Simulation summary

At the PET-OMAD-S (machine-learned potential) level, monoclinic In4AlSb5 [Cm] shows a V/N of 33 Å³/atom. According to Tersoff (force field), hexagonal-diamond Ge [P63/mmc] has a V/N of 23 Å³/atom. When Ge (Fd-3m) is measured, the volume is 22.63 Å³/atom (diffraction). At the DFT (PBEsol) level, hexagonal ThRhAl [P-62m] shows a V/N of 20 Å³/atom. At the MACE-MPA-0+D3(BJ) (machine-learned potential) level, orthorhombic WMoSe4 [Pmma] shows a V/N of 21 Å³/atom. According to CHGNet 0.3.0 (machine-learned potential), rutile SnO2 [P42/mnm] has a V/N of 13 Å³/atom. In experiments on it, the volume is 11.92 Å³/atom (diffraction). At the PET-OMAD-S (machine-learned potential) level, ZrMoN2 [P-6m2] shows a V/N of 11 Å³/atom. According to r2SCAN meta-GGA, Hf5TiCr2N8 [I4/mmm] has a V/N of 11 Å³/atom. At the MACE-MPA-0 (machine-learned potential) level, trigonal CoAgCuPd [P3m1] shows a V/N of 16 Å³/atom. According to DFT-LDA, zinc-blende CdSe [F-43m] has a V/N of 28 Å³/atom. Experiment gives CdSe (P63mc) a volume of 28.05 Å³/atom (diffraction). According to DFT (PBEsol), C49-TiSi2 has a V/N of 14 Å³/atom. In the lab, TiSi2 (Fddd) shows a volume of 14.14 Å³/atom (diffraction). At the DFT (PBE) level, rhombohedral NaScSTe [R3m] shows a V/N of 24 Å³/atom. At the DFT (PBEsol) level, rhombohedral Mo2CrN3 [R32] shows a V/N of 9 Å³/atom. At the DFT-LDA level, monoclinic Na2ZnGeO4 [C2/m] shows a V/N of 10 Å³/atom. When Na2ZnGeO4 (Pc) is measured, the volume is 13.26 Å³/atom (diffraction). At the EAM (force field) level, trigonal FeCoPtNi9 [P3m1] shows a V/N of 11 Å³/atom. At the r²SCAN+D3(BJ) level, monoclinic TaW2ZrSe5S3 [Pm] shows a V/N of 21 Å³/atom. At the DFT (PBEsol) level, cubic Mg4AgAu3 [Im-3m] shows a V/N of 17 Å³/atom. According to PET-OMat-S (machine-learned potential), rocksalt HgS has a V/N of 22 Å³/atom. Measurements on HgS (F-43m) find a volume of 25.05 Å³/atom (diffraction). According to DFT (PBEsol), epsilon-Ag3Sn has a V/N of 18 Å³/atom. In the lab, Ag3Sn (Pmmn) shows a volume of 18.49 Å³/atom (diffraction). At the DFT (PBEsol) level, trigonal NiAuCu2In2 [P3m1] shows a V/N of 15 Å³/atom. According to r2SCAN meta-GGA, AgMg2 [P63/mmc] has a V/N of 20 Å³/atom. At the PET-OMAD-S (machine-learned potential) level, calcite CaCO3 [R-3c] shows a V/N of 12 Å³/atom. Experimentally, it has a volume of 12.25 Å³/atom (diffraction). According to DFT (PBE), GaLuO3 [R3c] has a V/N of 12 Å³/atom. At the MACE-MPA-0 (machine-learned potential) level, tetragonal LaRhGe3 [I4mm] shows a V/N of 20 Å³/atom. At the MACE-MPA-0 (machine-learned potential) level, monoclinic HfNb2CN2 [C2/m] shows a V/N of 11 Å³/atom.